| Formula | Space group | System | experiment | Functional | Average volume per atom [A^3/atom] |
|---|---|---|---|---|---|
| CuGaTe2 | P-4m2 | - | - | HSE06 | 27.6 |
| HfTa3Ga2 | #42 | - | - | r2SCAN | 17.3 |
| Hf2CoIn | Fm-3m | - | - | r2SCAN | 18.8 |
| TmZnGe | #194 | - | - | r2SCAN | 19.3 |
| Na2Zn2O3 | P21/c | - | volume 12.91 Å³/atom (diffraction) | r2SCAN | 12.7 |
| ZnAlAsS | #31 | - | - | r²SCANh | 21.2 |
| Sr4In3Ge | #25 | - | - | r2SCAN | 34.3 |
| YIn2Se4 | #166 | - | - | r²SCAN+rVV10 | 29.2 |
| Li11TiP5 | #8 | - | - | r2SCAN | 15.3 |
| BaMg2Si2 | #139 | - | volume 23.98 Å³/atom (diffraction) | optB86b-vdW | 23.6 |
| AlMoO3 | #11 | - | - | r2SCAN | 11.1 |
| Sc5SiS4 | #87 | - | - | r2SCAN | 18.3 |
| sodium cerium molybdate | #82 | - | - | r²SCAN+U | 13.6 |
| α-quartz silicon dioxide | #154 | - | volume 12.55 Å³/atom (diffraction) | r2SCAN | 12.6 |
| CaZn2As2 | #164 | - | volume 21.03 Å³/atom (diffraction) | r²SCAN+rVV10 | 20.5 |
| PbCrO4 | P21/c | - | volume 14.62 Å³/atom (diffraction) | r2SCAN | 14.7 |
| Hf3SnN | Cmcm | - | - | PBEsol | 17.3 |
| Bi3SbTe6 | R3m | - | - | r²SCAN+rVV10 | 34.7 |
| ScPtBi | #216 | - | - | r²SCAN+rVV10 | 22.5 |
| CaLa2N | R-3m | no spin | - | r2SCAN | 30.2 |
| W2Mn3Si | #194 | - | - | r2SCAN | 12.7 |
| Ca3In2Ge3O12 | #230 | - | - | r²SCANh | 12.4 |
| Sc6Co2Ru | Immm | - | - | r2SCAN | 18.8 |
| diindium tritelluride | #164 | - | In2Te3 (F-43m): volume 35.18 Å³/atom (diffraction) | HSE06+D3 | 29.3 |